Computed values

crystal	symmetry	theory	volume [A^3/atom]	experiment
C<sub>20</sub>H<sub>16</sub>N<sub>4</sub>O<sub>16</sub>Pr<sub>2</sub>	P-1, triclinic	r²SCAN+rVV10	9.9	-
CsTlIrF<sub>6</sub>	P312, trigonal	r2SCAN meta-GGA	22.9	-
TaBTe	R-3m	r²SCAN+rVV10	16.9	-
LiRhI4	C2/m	r²SCAN+rVV10	29.9	-
Ba<sub>2</sub>PuZrO<sub>6</sub>	Fm-3m, cubic	r2SCAN meta-GGA	15.9	-
Sr(IO<sub>3</sub>)<sub>2</sub>·H<sub>2</sub>O	C2/c, monoclinic	r2SCAN meta-GGA	13.9	volume = 13.86 Å³/atom (diffraction)
CsBiMo<sub>2</sub>O<sub>8</sub> (cesium bismuth double molybdate)	P-3, trigonal	r2SCAN meta-GGA	21.8	-
La<sub>5</sub>Al<sub>2</sub>As	I4/mcm, tetragonal	r2SCAN meta-GGA	29.5	-
Au12Zn6In	R-3	r2SCAN meta-GGA	16.7	-
Er<sub>2</sub>Re<sub>3</sub>Si<sub>5</sub>	P4/mnc, tetragonal	r2SCAN meta-GGA	16.3	-
Cu2Ga3	C2/c	r2SCAN meta-GGA	14.9	-
TaFe<sub>3</sub>B<sub>2</sub>	P6/mmm, hexagonal	r2SCAN meta-GGA	10.2	-
ScTiNi<sub>14</sub>	P4/mmm, tetragonal	r2SCAN meta-GGA	11.2	-
Sr<sub>4</sub>CuRh<sub>2</sub>O<sub>9</sub>	C2, monoclinic	r2SCAN meta-GGA	13.5	-
CeFe9Si4	I4/mcm	r2SCAN meta-GGA	13.2	-
CsCu2TcBr8	C2/m	r²SCAN+rVV10	30.2	-